Simulation summary

We ran HSE on tetragonal Ni₂RuMgC (P4/mmm, #123) and found that its density of electronic states g(E) within roughly 0.2 eV on either side of the Fermi level is 0.102 states/eV per atom. When CaO ((111) plane strained biaxially by -0.8%) is calculated with N12, the strain energy is 1.643 meV atom⁻¹ and the half-trace of the in-plane stress tensor (compression negative) is -2.046 GPa. When rhombohedral Mg₃BeSTe₃ (R3m, #160) is calculated with PET-OMat-S (machine-learned potential), the incompressibility is 43 GPa. We ran GGA-PBEsol on rhombohedral Ga₄CdSb₄Te (R3m, #160) and found that its min. optical phonon freq. at Γ (imag. as negative) is 26.85 cm^-1. When orthorhombic AuPtBa₂ (Amm2, #38) (1.5 GPa) is calculated with GGA-PBEsol, the min. optical phonon freq. at Γ (imag. as negative) is 54.69 cm^-1. When ZrN (P-62m) is calculated with LDA, the atomic volume is 13 Å³ per atom. Measurements on ZrN (Fm-3m) find a volume of 11.99 Å³/atom (diffraction). When tetragonal ordered Mg₀.₂Cd₀.₈O (I-4, #82) (under uniaxial strain of -2.25% in the [001] direction) is calculated with PBEsol0+SOC, the calculated direct gap E_g,dir is 2.234 eV, the strain energy is 0.698 meV atom⁻¹ and the uniaxial normal stress (compression negative) is -0.629 GPa. We ran SevenNet-l3i5 (machine-learned potential) on triclinic ZnCdSi₂SbP₃ (P1, #1) and found that its atomic volume is 23 Å³ per atom. We ran LDA on monoclinic LiSc₂ (P2₁/m, #11) and found that its calculated bandgap is 0.0 eV. When triclinic SrAs₂Se₃S (P1, #1) is calculated with PET-OMAD-S (machine-learned potential), the ΔH_f is -0.6 eV atom⁻¹. When LiRhS2 (P-3m1) is calculated with GGA-PBEsol, the ΔH_f is -0.9 eV atom⁻¹. When triclinic GaKSiSeS₃ (P1, #1) is calculated with GGA-PBEsol (remark: doubtful), the direction-averaged hole mass m_h (harmonic mean) is 1.662 m_0. When rhombohedral Sc₂SiS (R-3m, #166) is calculated with TPSS, the density of electronic states g(E) within roughly 0.2 eV on either side of the Fermi level is 0.316 states/eV per atom and the average Fermi velocity is 4.373 10⁵ m/s. We ran GFN1-xTB (tight binding) on 2H-NbS2 (P63/mmc) (+2.4% biaxial strain in the (0001) plane, other dimensions held) (remark: doubtful: it relaxed to a cell whose proportions differ from the given one's by over 8%) and found that its density of electronic states g(E) within roughly 0.2 eV on either side of the Fermi level is 1.532 states/eV per atom, its strain energy is 9.501 meV atom⁻¹ and its half-trace of the in-plane stress tensor (compression negative) is 3.345 GPa. When monoclinic Ta₃Li₂NaO₆ (Cm, #8) is calculated with GGA-PBEsol (remark: doubtful), the electron effective mass is 1.19 m_0. When cubic CdCu₄Sc (F-43m, #216) ((110) plane strained biaxially by -2.4%) is calculated with HSE, the calculated bandgap is 0.0 eV. When orthorhombic ZnCdMg₂Se₄ (Amm2, #38) is calculated with GGA-PBEsol, the calculated bandgap is 1.5 eV. We ran SCAN on MnAl5 (P-62m) (+1.5% biaxial strain in the (0001) plane) and found that its atomic volume is 14 Å³ per atom. When rhombohedral Ga₃InTe₂Se₂ (R3m, #160) ((0001) plane strained biaxially by -1%) is calculated with r²SCAN+D3(BJ), the atomic volume is 28 Å³ per atom. We ran PET-OMAD-S (machine-learned potential) on tetragonal InAgSc₂ (P4/mmm, #123) (1 GPa) and found that its atomic volume is 20 Å³ per atom. When fluorite-type LaH₂ (Fm-3m, #225) ((110) plane strained biaxially by +1%) is calculated with r²SCAN+D4, the density of electronic states g(E) within roughly 0.2 eV on either side of the Fermi level is 0.305 states/eV per atom, the average Fermi velocity is 5.329 10⁵ m/s, the intraband plasma frequency ω_p (isotropic average) is 3.975 eV, the ρ × λ (directional average) is 17.32 10⁻¹⁶ Ω m², the strain energy is 1.319 meV atom⁻¹ and the half-trace of the in-plane stress tensor (compression negative) is 1.387 GPa. Experimentally, LaH2 (Fm-3m) has a plasma energy of 3.88 eV (film, ellipsometry). When tetragonal AlCu₂BSe₄ (I-4, #82) is calculated with PET-MAD-S 1.6 (machine-learned potential), the atomic volume is 19 Å³ per atom. We ran rev-vdW-DF2 on rhombohedral WYN₃ (R3c, #161) (under uniaxial strain of -1% in the [11-20] direction) and found that its strain energy is 0.791 meV atom⁻¹ and its uniaxial normal stress (compression negative) is -2.134 GPa. We ran HSE on trigonal AgScSe₂ (P3m1, #156) and found that its atomic volume is 24 Å³ per atom. We ran r²SCAN on tetragonal IrTa₈ (I4/mmm, #139) and found that its density of electronic states g(E) within roughly 0.2 eV on either side of the Fermi level is 0.852 states/eV per atom. When rhombohedral RhLa₂Se (R-3m, #166) is calculated with SOGGA, the calculated bandgap is 0.0 eV. When orthorhombic Ta₂AlLaO₈ (Cmmm, #65) is calculated with MS1, the atomic volume is 13 Å³ per atom. When rhombohedral AlGa₄BN₆ (R3, #146) (under uniaxial strain of +2% in the [0001] direction) is calculated with r²SCAN, the calculated direct gap E_g,dir is 2.991 eV. When monoclinic TiSiO₄ (P2/c, #13) is calculated with LDA (remark: doubtful: it includes the strain energy of another functional's geometry), the ΔH_f is -3.2 eV atom⁻¹. We ran vdW-DF-cx on Ti2VC (P63/mmc) and found that its calculated bandgap is 0.0 eV. We ran HSE on ScAl3O6 (P-6m2) and found that its calculated bandgap is 4.4 eV. We ran GGA-PBEsol on Ta2Ti3Ge (R-3m) (on the lattice of Ta2V3Ge) and found that its ρ × λ parallel to the c axis is 12.75 10⁻¹⁶ Ω m².